Calculated properties

compound & symmetry & theory & remark & result & experiment \\
\hline
La$_2$TaVO$_6$ & P2$_1$/c, no. 14 & DFT-r2SCAN & - & computed min. direct gap 0.47 eV & - \\
ordered ZnTe$_{0.75}$Se$_{0.25}$ & P$\bar{4}$3m, no. 215 & DFT-HSE06 & - & computed min. direct gap 2.08 eV; computed E$_g$^SOC 1.81 eV & - \\
Sr$_4$Bi$_6$Se$_{13}$ & P2$_1$/m, no. 11 & DFT-HSE06 & - & computed min. direct gap 0.89 eV; computed E$_g$^SOC 0.47 eV & - \\
ζ-V$_2$O$_5$ & - & r²SCAN+U & - & computed min. direct gap 2.20 eV & V2O5 (Pmmn): smallest direct gap = 2.3 eV (powder, diffuse reflectance) \\
CuCdAlTe$_3$ & Cm, no. 8 & DFT-HSE06 & - & computed min. direct gap 1.52 eV; computed E$_g$^SOC 1.36 eV & - \\
LaLuVO$_5$ & Pnma, no. 62 & DFT-HSE06 & - & computed min. direct gap 3.29 eV; D$_{calc}$ 6.63 g/cm3; energy above the lowest-energy combination of other phases 44 meV atom⁻¹ & - \\
Cu$_2$GaAlTe$_4$ & Pmn2$_1$, no. 31 & DFT-HSE06 & - & computed min. direct gap 1.25 eV; computed E$_g$^SOC 1.05 eV & Cu2GaAlTe4 (alloy, I-42d): band gap = 1.65 eV (film, optical absorption), band gap = 1.45 eV (nanostructure) \\
CsLaTh$_2$O$_6$ & P6$_3$/mmc, no. 194 & DFT-HSE06 & - & computed min. direct gap 4.48 eV; computed E$_g$^SOC 4.34 eV; D$_{calc}$ 7.91 g/cm3; energy above the lowest-energy combination of other phases 58 meV atom⁻¹ & - \\
YWN$_3$ & C2/c, no. 15 & DFT-HSE06 & - & computed min. direct gap 3.54 eV; computed E$_g$^SOC 3.36 eV & - \\
SmPaO$_4$ & I4$_1$/amd, no. 141 & DFT-HSE06 & 4f levels left out & computed min. direct gap 4.64 eV & - \\
TlAgCd2S4 & P2221 & DFT-HSE06 & - & computed min. direct gap 1.04 eV; computed E$_g$^SOC 1.04 eV & - \\
Sn(SeO3)2 & Pa-3 & DFT-HSE06 & - & computed min. direct gap 4.78 eV & - \\
Hg2BeBr2Cl2 & C2 & DFT-HSE06 & - & computed min. direct gap 3.82 eV; computed E$_g$^SOC 3.72 eV & - \\
MgV4O8 & Imm2 & DFT-HSE06 & - & computed min. direct gap 2.31 eV; D$_{calc}$ 4.07 g/cm3; energy above the lowest-energy combination of other phases 84 meV atom⁻¹ & - \\
Ag2HgSnSe3S & Cm & DFT-HSE06 & - & computed min. direct gap 0.60 eV & - \\
Ag2BeO4 & P4/nmm & DFT-HSE06 & - & computed min. direct gap 2.22 eV; computed E$_g$^SOC 2.11 eV & - \\
Li2CoN & P-3m1 & DFT-HSE06 & - & computed min. direct gap 0.79 eV & - \\
CsSbO$_2$ & C2/c, no. 15 & DFT-HSE06 & - & computed min. direct gap 3.47 eV; computed E$_g$^SOC 3.46 eV & - \\
CdAu$_2$O$_4$ & I4$_1$/a, no. 88 & DFT-HSE06 & - & computed min. direct gap 2.97 eV & - \\
NaGaSnP$_2$ & R3m, no. 160 & DFT-HSE06 & - & computed min. direct gap 2.16 eV & - \\
TlGdW$_2$O$_8$ & I$\bar{4}$, no. 82 & DFT-HSE06 & - & computed min. direct gap 3.19 eV; computed E$_g$^SOC 2.83 eV & - \\
RbGeOF & Pna21 & DFT-HSE06 & - & computed min. direct gap 4.20 eV; computed E$_g$^SOC 4.20 eV; D$_{calc}$ 3.41 g/cm3; energy above the lowest-energy combination of other phases 66 meV atom⁻¹ & - \\
AuSbO$_4$ & P2/m, no. 10 & DFT-HSE06 & - & computed min. direct gap 3.16 eV & - \\
ScIn$_2$(BO$_3$)$_3$ & P$\bar{3}$c1, no. 165 & DFT-HSE06 & - & computed min. direct gap 5.79 eV; computed E$_g$^SOC 5.40 eV; D$_{calc}$ 4.84 g/cm3; energy above the lowest-energy combination of other phases -1 meV atom⁻¹ & - \\